DFT results

Crystal  Space group  measured  Theory  Atomic volume [Å^3/atom]
cubic mercuric telluride  F-43m  volume = 33.70 Å³/atom (diffraction)  r2SCAN meta-GGA  35.6
ordered TlGaPSb0.5As0.5  Pmm2  -  GGA-PBE  27.5